Calculated properties

We ran DFT (PBE) on AgCo (space group P-6m2, hexagonal) and found that its ΔHf is 0.4 eV/atom.

When ScAlN2 (space group P-6m2) (+1.5% shear strain between [1-100] and [0001]) is calculated with B3LYP, the theoretical min. direct gap is 3.652 eV.

We ran HSE06@PBE on SnSiO4 (space group Cmmm) (+2.25% shear strain between [100] and [010]) and found that its theoretical band gap Eg is 4.0 eV.

When Pb2Sc2Se5 (space group P-3m1) is calculated with GW (G0W0@PBEsol), the theoretical min. direct gap is 1.465 eV.

We ran DFT (LDA) on CdMgSe2 (space group P3m1, trigonal) (remark: without LO-TO splitting) and found that its highest-frequency Γ mode without LO–TO splitting is 289 cm^-1.

We ran DFT (r2SCAN) on SnTi2PbO6 (space group P4mm, tetragonal) (+0.75% biaxial strain in the (110) plane) and found that its average volume per atom is 13 Å^3/atom.

When ZnCaO2 (space group I41/amd, tetragonal) is calculated with MACE-MPA-0 (machine-learned potential), the bulk modulus B is 122 GPa.

We ran rev-vdW-DF2 on Ge2As2Te5 (space group P-3m1, trigonal) (-1.2% biaxial strain in the (0001) plane) and found that its E_strained − E_unstrained is 2.129 meV per atom and its half-trace of the in-plane stress tensor (compression negative) is -1.022 GPa.

When ThCr2Si2-type LaCo2P2 (space group I4/mmm) (+3% biaxial strain in the (110) plane) is calculated with DFT (PBEsol) (remark: doubtful), the E_strained − E_unstrained is 17.09 meV per atom.

We ran DFT (PBEsol) on MnCoLi2O4 (space group I-4m2, tetragonal) and found that its total magnetic moment per atom is 0.5 μ_B/atom.

When tin(IV) sulfide (space group I-42d, tetragonal) is calculated with HSE06@PBE, the theoretical band gap Eg is 2.9 eV. In the lab, SnS2 (P-3m1) shows a band gap of 2.1 eV (n-type).

We ran DFT (PBE) on Si4Ge3C (space group P-43m, cubic) (+3% uniaxial strain along [111]) and found that its unit-cell edge length a is 5.321 Å, its mass per unit volume is 3.774 g/cm^3, its avg. NN distance rNN is 2.173 Å, its minimum first-shell distance around Si is 2.034 Å, its longest Si–neighbour distance in the first coordination sphere is 2.078 Å and its average lateral strain is -0.466 %.

When MnCl2 (space group C2/m) (-1% biaxial strain in the (001) plane) is calculated with rev-vdW-DF2, the total magnetic moment per atom is 0.0 μ_B/atom.

We ran PET-OMat-S (machine-learned potential) on BiInNi2 (space group Pmn21, orthorhombic) (+2.4% uniaxial strain along [010]) and found that its average volume per atom is 18 Å^3/atom.

When In4TeSeS2 (space group P3m1, trigonal) is calculated with r²SCAN+D3(BJ), the ΔHf is -0.6 eV/atom.

We ran DFT (PBEsol) on Ni9FeMn2 (space group Cmmm, orthorhombic) (-2% biaxial strain in the (001) plane) and found that its electronic density of states near the Fermi level (within about 0.4 eV) is 0.866 states/eV per atom, its electron spin polarization in an energy window around EF is -7.72 %, its largest local spin magnetic moment μ_spin is 3.035 μ_B, its E_strained − E_unstrained is 8.901 meV per atom and its half-trace of the in-plane stress tensor (compression negative) is -6.518 GPa.

We ran r²SCAN+D3(BJ) on stannous oxide (space group Cmce, orthorhombic) (started as Cmce (form 1)) and found that its average volume per atom is 18 Å^3/atom. In the lab, SnO (P4/nmm) shows a volume of 17.48 Å³/atom (diffraction).

When TiZrBa2O6 (space group P4/mmm, tetragonal) (-2.4% biaxial strain in the (001) plane) is calculated with rigid-ion Morse (force field), the average volume per atom is 13 Å^3/atom.

When niobium monophosphide (space group P63/mmc, hexagonal) is calculated with DFT (PBEsol), the transverse acoustic velocity vT in polycrystalline form is 4.169 km s⁻¹ and the Debye temperature from elastic constants is 553.2 K.

When Zn3SeTe2 (space group Cmc21, orthorhombic) is calculated with DFT (PBE), the me* is 0.08 m_0.

When RhP4 (space group Immm, orthorhombic) (on the lattice of CoP4) is calculated with DFT (LDA), the electronic density of states near the Fermi level (within about 0.2 eV) is 0.304 states/eV per atom.

We ran DFT (PBE) on SnMnIn2Te4 (space group I-42m, tetragonal) (+1.6% biaxial strain in the (001) plane, other dimensions held) and found that its total magnetic moment per atom is 0.0 μ_B/atom.

We ran GFN1-xTB (tight binding) on WMo3Se8 (space group Pmm2, orthorhombic) (+1.5% biaxial strain in the (010) plane) and found that its direction-averaged hole mass mh (harmonic mean) is 0.914 m_0, its E_strained − E_unstrained is 4.397 meV per atom and its half-trace of the in-plane stress tensor (compression negative) is 2.333 GPa.

When a sheet of palladium ditelluride (+2% biaxial strain in its plane) is calculated with DFT (PBEsol), the ionization energy is 5.2 eV.

When Cu2NI (space group C2, monoclinic) is calculated with DFT (PBEsol), the I-site bond length averaged over the 2 nearest neighbours is 2.610 Å.

We ran RPBE on Ni3Pt4Fe7 (space group Pm, monoclinic) and found that its electronic density of states near the Fermi level (within about 0.4 eV) is 0.721 states/eV per atom, its electron spin polarization in an energy window around EF is -37.53 % and its largest local spin magnetic moment μ_spin is 2.809 μ_B.

We ran CHGNet 0.3.0 (machine-learned potential) on Fe3ScO6 (space group R3, rhombohedral) and found that its bulk modulus B is 138 GPa.

When In2GaN3 (space group P3m1) is calculated with DFT (LDA) (remark: doubtful: it includes the strain energy of another functional's geometry), the ΔHf is -0.3 eV/atom.

When CaAl2HfO6 (space group R32) is calculated with r²SCAN+rVV10, the ΔHf is -3.4 eV/atom.

When Cu2In (space group P63/mmc) (on the lattice of Au2In) is calculated with vdW-DF-C09, the electronic density of states near the Fermi level (within about 0.2 eV) is 0.299 states/eV per atom.

When RuB4 (space group Pnnm) (on the lattice of FeB4) is calculated with revTPSS, the theoretical band gap Eg is 0.0 eV.

When MoWO6 (space group P4mm, tetragonal) (at 6 GPa) is calculated with DFT (LDA), the average volume per atom is 13 Å^3/atom.